When monoclinic ScGaO$_3$ (C2/m, #12) is calculated with MACE-MPA-0 (machine-learned potential), the volume is 11.4 Å³/atom.
When cubic potassium iodide (KI) (Fm-3m, #225) is calculated with r²SCAN, the volume is 44.2 Å³/atom. In the lab, KI (Fm-3m) shows a volume of 43.78 Å³/atom (diffraction).
We ran rev-vdW-DF2 on trigonal GeSi$_3$C$_3$Sn (P3m1, #156) (-1% biaxial strain in the (0001) plane) and found that its volume is 14.0 Å³/atom.
When 2H-tungsten(IV) selenide (P6$_3$/mmc, #194) (-3% biaxial strain in the (0001) plane) is calculated with PBE+D3(BJ), the volume is 18.9 Å³/atom. When unstrained WSe2 (P63/mmc) is measured, the volume is 20.15 Å³/atom (diffraction).